Formula, Symmetry, Method, Result, measured
monoclinic WTe2S2O15, #9, HSE06 hybrid DFT, "calculated smallest direct band-gap energy E_g,dir 2.65 eV", -
tetragonal AgAl3As2S2, #115, HSE06 hybrid DFT, "calculated smallest direct band-gap energy E_g,dir 2.28 eV", -
KTiO(OH)3, R-3c, HSE06 hybrid DFT, "calculated smallest direct band-gap energy E_g,dir 6.78 eV; crystallographic density D_x 2.07 g/cm3; energy relative to the most stable decomposition products 38 meV/atom", -
orthorhombic barium strontium magnesium phosphide BaSrMgP2, #36, LAK, "calculated smallest direct band-gap energy E_g,dir 1.87 eV; calculated band-gap energy (incl. SOC) 1.71 eV", -
hexagonal La2O3, -, HSE06 hybrid DFT, "calculated smallest direct band-gap energy E_g,dir 5.42 eV; calculated band-gap energy (incl. SOC) 5.27 eV", "band gap = 5.4 eV (single crystal, optical absorption edge); La2O3 (C-form, Ia-3): optical gap = 5.6 eV (film, onset of strong absorption, UV absorption edge)"
Na2MoO2F4·H2O, P212121, HSE06 hybrid DFT, "calculated smallest direct band-gap energy E_g,dir 5.39 eV", -
TiSi10P12, P3m1, HSE06 hybrid DFT, "calculated smallest direct band-gap energy E_g,dir 1.14 eV", -
Ag4PbMg7Ga4Se16, P1, HSEsol, "calculated smallest direct band-gap energy E_g,dir 2.19 eV; calculated band-gap energy (incl. SOC) 1.57 eV; crystallographic density D_x 4.76 g/cm3; energy relative to the most stable decomposition products 51 meV/atom", -
triclinic sodium magnesium aluminum telluride NaMgAl6Te10, #1, r2SCAN+rVV10, "calculated smallest direct band-gap energy E_g,dir 1.96 eV", -
monoclinic CsRbWMo2Tc3Sb3Se3, #11, HSEsol, "calculated smallest direct band-gap energy E_g,dir 0.45 eV; crystallographic density D_x 6.78 g/cm3; energy relative to the most stable decomposition products 78 meV/atom", -
trigonal Lu2MgAl4Te4S6, #164, HSE06+D3, "calculated smallest direct band-gap energy E_g,dir 2.91 eV; calculated band-gap energy (incl. SOC) 2.59 eV; crystallographic density D_x 4.59 g/cm3; energy relative to the most stable decomposition products 52 meV/atom", -
triclinic HgCdZn(SH)S2Cl, #2, HSE06+D3, "calculated smallest direct band-gap energy E_g,dir 2.51 eV; calculated band-gap energy (incl. SOC) 2.50 eV; crystallographic density D_x 4.88 g/cm3; energy relative to the most stable decomposition products 41 meV/atom", -